PET-MAD-S 1.6 (machine-learned potential) predicts that Ga4AlPSb4 [R3m] has a lowest zone-centre optic mode frequency (negative when imaginary) of 37.40 cm^-1.
vdW-DF-cx predicts that SiC [Imm2] (at 4 GPa) has an atomic volume of 11.3 Å³/atom. Measurements on SiC (R3m) at ambient pressure find a volume of 10.35 Å³/atom (diffraction).
PBEsol predicts that GaFe2V [Fm-3m] has a compression modulus of 248 GPa.
r2SCAN gives Si5GeSn4 [R3m] (at 2 GPa) an atomic volume of 25.3 Å³/atom.
TM gives B1 indium nitride (ε_[111] = +0.5%, uniaxial) an atomic volume of 12.7 Å³/atom. Measurements on unstrained InN (P63mc) find a volume of 15.39 Å³/atom (diffraction).
PET-OMat-S (machine-learned potential) gives Cu3Rh [Cmmm] a formation energy of 0.03 eV/atom.
r2SCAN predicts that AgYAs [P-6m2] (keeping the YPdAs lattice) has a near-Fermi-level density of states (DOS, window half-width ≈ 0.2 eV) of 0.500 states/eV per atom, an average vF of 4.676 10⁵ m/s, a direction-averaged Drude plasma frequency of 4.017 eV, an intraband plasma energy for polarisation parallel to the basal plane of 4.011 eV, a Drude plasma frequency for light polarized along c of 4.030 eV and a ρ × λ (directional average) of 15.34 10⁻¹⁶ Ω m².
HSE06 predicts that MoGeO2 [C2/m] ((010) in-plane biaxial strain of -1%) has a computed VBM–CBM gap of 0.00 eV.